Simulation summary

Within HSE06, LTON (I2_12_12_1, no. 24) is found to have a calculated least direct gap of 2.32 eV.

Within HSE06, LiBeAlF6 (P312) is found to have a calculated least direct gap of 10.70 eV.

bismuth fluoride (R-3, no. 148) was studied in HSE06+D3, where its calculated least direct gap equals 6.35 eV, its density equals 7.12 g/cm³ and its energy above competing phases equals 112 meV/atom. Experiment gives BiF3 (cubic, Fm-3m) a density of 8.3 g/cm³ (298 K).

Within r2SCAN+U, SnFeCsF6 (F-43m, no. 216) is found to have a calculated least direct gap of 2.21 eV.

Li3BAs2Se8 (I-4, no. 82) was studied in r²SCAN, where its calculated least direct gap equals 0.95 eV.

Tl3SbSe3 (R3m, no. 160) was studied in HSE06, where its calculated least direct gap equals 1.48 eV.

Within HSE06, Au3BaKSb2 (R-3m, no. 166) is found to have a calculated least direct gap of 0.10 eV.

Within HSE06, Ca2GaTaO6 (R-3) is found to have a calculated least direct gap of 6.21 eV, a density of 6.14 g/cm³ and an energy above competing phases of 17 meV/atom.

V3Rb3O8 (P-3m1, no. 164) was studied in HSE06, where its calculated least direct gap equals 2.79 eV.

Within HSE06, TiNdLiO4 (P4/nmm, no. 129) (remark: 4f levels left out) is found to have a calculated least direct gap of 4.15 eV.

Na4Mg(C2)(CN2)2 (I4mm) was studied in HSE06, where its calculated least direct gap equals 6.07 eV.

Within HSE06, Ca5Sb4 (Cmce) is found to have a calculated least direct gap of 0.76 eV.

BaB2O3F2 (P6_3cm, no. 185) was studied in GGA-PBE, where its calculated least direct gap equals 6.75 eV.

LiNaO (C2/m, no. 12) was studied in HSE06, where its calculated least direct gap equals 4.50 eV.

SeSCl2 (R3, no. 146) was studied in r2SCAN+D4, where its calculated least direct gap equals 2.41 eV.

CrAl2CoO6 (R3, no. 146) was studied in GGA-PBE, where its calculated least direct gap equals 0.91 eV.

AlHTe (R-3, no. 148) was studied in HSE06, where its calculated least direct gap equals 4.12 eV.

Within HSE06, WOCl3 (Imm2) is found to have a calculated least direct gap of 1.39 eV.

Within r²SCAN, LaRb2SbS4 (Cm, no. 8) is found to have a calculated least direct gap of 1.66 eV.

AgCs2Sb (Cmcm, no. 63) was studied in HSEsol, where its calculated least direct gap equals 1.68 eV, its calculated band gap with spin-orbit coupling equals 1.67 eV, its density equals 5.05 g/cm³ and its energy above competing phases equals -25 meV/atom.

KMgI3 (R-3) was studied in HSE06, where its calculated least direct gap equals 4.58 eV.

InSc2KSe4 (P2/m, no. 10) was studied in HSE06, where its calculated least direct gap equals 1.25 eV.

Within r2SCANh, rubidium indium selenide (C2/c, no. 15) is found to have a calculated least direct gap of 2.92 eV, a density of 4.19 g/cm³ and an energy above competing phases of 49 meV/atom.

trizirconium tetranitride (P6_3/m, no. 176) was studied in GGA-PBE, where its calculated least direct gap equals 2.44 eV. When Zr3N4 (cubic Th3P4 type, I-43d) is measured, the band gap is 1.6 eV (direct; spectroscopy combined with theory, soft X-ray spectroscopy).

HgP2N4 (I-4, no. 82) was studied in HSE06, where its calculated least direct gap equals 4.41 eV.

Within r2SCAN+rVV10, EuNa2S2 (P-3m1, no. 164) is found to have a calculated least direct gap of 0.44 eV.

TaI4Br (P4/n) was studied in HSE06, where its calculated least direct gap equals 2.12 eV.

Within HSE06, lithium thioantimonate(III) (R3c, no. 161) is found to have a calculated least direct gap of 3.37 eV.

MgCaTe2 (P4/nmm, no. 129) was studied in HSE06, where its calculated least direct gap equals 1.41 eV.

Sr2Mn4SbP3 (P4mm) was studied in r2SCAN+rVV10, where its calculated least direct gap equals 0.32 eV.

TiOCl (Pmmn) was studied in r2SCAN+U+rVV10, where its calculated least direct gap equals 1.46 eV. Experimentally, it has a band gap of 2.0 eV (orthorhombic FeOCl type, optical spectroscopy).

Ag3SBr (Pm-3m) was studied in HSE06+D3, where its calculated least direct gap equals 2.85 eV, its density equals 6.49 g/cm³ and its energy above competing phases equals 90 meV/atom.